At the DFT-r2SCAN level, a neutral C vacancy (VC) in CsCuC2 (P42/mmc) (32-site supercell) shows a calculated largest spacing between adjacent energy levels near the Fermi level of 1.479 eV and a calculated gap between the highest occupied and lowest unoccupied levels of 1.479 eV. When GeBi2Te4 (R-3m) is measured, the band gap is 0.2 eV (0 K). At the DFT-HSE06 level, GeBi2Te4 (R-3m) shows a calculated largest spacing between adjacent energy levels near the Fermi level of 0.939 eV and a calculated gap between the highest occupied and lowest unoccupied levels of 0.939 eV. In the lab, MgO (Fm-3m) shows a band gap of 7.8 eV (rock-salt, approximate). At the B1WC level, B1 MgO shows a calculated largest spacing between adjacent energy levels near the Fermi level of 6.342 eV and a calculated gap between the highest occupied and lowest unoccupied levels of 6.342 eV. According to DFT-HSE06, a Cu-for-Ca substitution (CuCa) in ordered Sr0.8Ca0.2O (I4/m) (1 in every 4 substituted) (remark: doubtful) has a calculated largest spacing between adjacent energy levels near the Fermi level of 3.238 eV. According to DFT-HSE06, a Sb-for-Bi substitution (SbBi) in LaTl2BiSe4 (P2/m) (1 in every 4 substituted) has a calculated largest spacing between adjacent energy levels near the Fermi level of 1.077 eV and a calculated gap between the highest occupied and lowest unoccupied levels of 1.077 eV. At the DD-r²SCANH level, MgVO3 (Cmcm) shows a calculated largest spacing between adjacent energy levels near the Fermi level of 5.618 eV, a calculated gap between the highest occupied and lowest unoccupied levels of 5.618 eV and a largest local spin magnetic moment μ_spin of 0.804 Bohr magnetons. As measured, undoped HfS2 (1T octahedral layered, P-3m1) has a band gap of 1.96 eV. At the DD-r²SCANH level, Cr substituting for Hf in 1T-HfS2 (P-3m1) (1 in 9) (remark: doubtful: the moment doesn't fit the electron count, so bands are partly filled on this k-mesh) shows a calculated largest spacing between adjacent energy levels near the Fermi level of 1.563 eV, a calculated gap between the highest occupied and lowest unoccupied levels of 0.000 eV, a net spin magnetic moment per cell of 2.25 Bohr magnetons and a largest local spin magnetic moment μ_spin of 3.056 Bohr magnetons. At the DFT-HSE06 level, a neutral Ga vacancy (site 3 of 5) in Ga7AlSb8 (Pmm2) (32-atom cell) shows a calculated largest spacing between adjacent energy levels near the Fermi level of 0.646 eV and a calculated gap between the highest occupied and lowest unoccupied levels of 0.000 eV. According to HISS, Mg2Zn2S3Se (R3m) has a calculated largest spacing between adjacent energy levels near the Fermi level of 3.559 eV and a calculated gap between the highest occupied and lowest unoccupied levels of 3.559 eV. According to DFT-HSE06, a neutral Cs vacancy (VCs) in CsAuZnSe2 (C2/m) (30-site supercell) has a calculated largest spacing between adjacent energy levels near the Fermi level of 2.814 eV and a calculated gap between the highest occupied and lowest unoccupied levels of 0.000 eV. Experimentally, undoped W0.5Mo0.5S2 (alloy, P63/mmc) has a band gap of 1.4 eV (photoluminescence at ambient conditions). According to GFN1-xTB (tight binding), a vanadium-for-W substitution in ordered W0.5Mo0.5S2 (Amm2) (dopant: V, 25%) (remark: doubtful: it relaxed to a cell whose proportions differ from the given one's by over 8%) has a calculated largest spacing between adjacent energy levels near the Fermi level of 0.660 eV and a calculated gap between the highest occupied and lowest unoccupied levels of 0.000 eV. At the DD-r²SCANH level, a Cl-for-I substitution (ClI) in RbH2SeI (Pmma) (dopant: Cl, 12.5%) shows a calculated largest spacing between adjacent energy levels near the Fermi level of 6.131 eV and a calculated gap between the highest occupied and lowest unoccupied levels of 6.131 eV.